Calculated properties

- VAl2F9 [P-3m1, trigonal]: r2SCAN+U and HSE06 high-frequency dielectric constant 1.97, lattice contribution to the static dielectric constant 3.02, n 1.40, birefringence 0.001, below-gap reflectance 0.028, αel 8.77 Å³ per formula unit
- TaTiAlO6 [P42nm, tetragonal]: r2SCAN (remark: has imaginary modes) high-frequency dielectric constant 5.21, n 2.28, birefringence 0.154, below-gap reflectance 0.153, αel 12.9 Å³ per formula unit, highest polar longitudinal optical phonon frequency 839 cm-1
- LiYF4 [I41/a]: r2SCAN high-frequency dielectric constant 2.24, lattice contribution to the static dielectric constant 5.49, n 1.50, birefringence 0.030, below-gap reflectance 0.040, αel 5.00 Å³ per formula unit; vs measured: refractive index = 1.46 (tetragonal, single crystal, average index)
- Sr2ZrTiO6 [I4/m]: r2SCAN (remark: has imaginary modes) high-frequency dielectric constant 4.84, lattice contribution to the static dielectric constant 69.7, n 2.20, birefringence 0.014, below-gap reflectance 0.141, αel 17.3 Å³ per formula unit
- Th(SO4)(OH)2 [Pnma]: HSE06 high-frequency dielectric constant 2.72, n 1.65, birefringence 0.026, below-gap reflectance 0.060, αel 11.0 Å³ per formula unit
- CuYOTe [P4/nmm, tetragonal]: r2SCAN high-frequency dielectric constant 7.96, lattice contribution to the static dielectric constant 10.4, n 2.82, birefringence 0.197, below-gap reflectance 0.227, αel 12.4 Å³ per formula unit
- Cd4MgO5 [I-4, tetragonal]: r2SCAN high-frequency dielectric constant 5.23, lattice contribution to the static dielectric constant 4.66, n 2.29, birefringence 0.014, below-gap reflectance 0.153, αel 21.3 Å³ per formula unit
- CaSr2TeO6 [P21/c, monoclinic]: r2SCAN high-frequency dielectric constant 3.44, lattice contribution to the static dielectric constant 9.58, n 1.85, birefringence 0.010, below-gap reflectance 0.089, αel 14.9 Å³ per formula unit
- Ga3Pb3SbSi2O14 [P321, trigonal]: HSE06 high-frequency dielectric constant 3.76, n 1.94, birefringence 0.014, below-gap reflectance 0.102, αel 35.3 Å³ per formula unit
- Cr4MnMgSe8 [F-43m, cubic]: r2SCAN and HSE06 high-frequency dielectric constant 8.29, lattice contribution to the static dielectric constant 2.29, n 2.88, birefringence 0.000, below-gap reflectance 0.235, αel 51.6 Å³ per formula unit
- LiHC2O2 [P-1, triclinic]: HSE06 high-frequency dielectric constant 2.58, n 1.60, birefringence 0.287, below-gap reflectance 0.054, αel 4.80 Å³ per formula unit
- CrPSe4 [C2/m]: r2SCAN+rVV10 and PBEsol+U high-frequency dielectric constant 11.1, lattice contribution to the static dielectric constant 1.63, n 3.33, birefringence 1.096, below-gap reflectance 0.290, αel 25.9 Å³ per formula unit
- BaSnTeO6 [P312]: HSE06 high-frequency dielectric constant 3.12, n 1.77, birefringence 0.125, below-gap reflectance 0.077, αel 14.2 Å³ per formula unit
- NbAgBaSe4 [P21/m, monoclinic]: HSE06 high-frequency dielectric constant 6.26, n 2.50, birefringence 0.168, below-gap reflectance 0.184, αel 30.4 Å³ per formula unit
- RuFeHfSi [F-43m, cubic]: HSE06 high-frequency dielectric constant 17.8, n 4.22, birefringence 0.000, below-gap reflectance 0.381, αel 11.0 Å³ per formula unit
- Ga2InN3 [Cc, monoclinic]: HSE06 high-frequency dielectric constant 5.82, n 2.41, birefringence 0.014, below-gap reflectance 0.171, αel 11.2 Å³ per formula unit; vs measured: Ga2InN3 (alloy, P63mc): electronic permittivity = 5.48 (film, NIR-UV spectroscopic ellipsometry)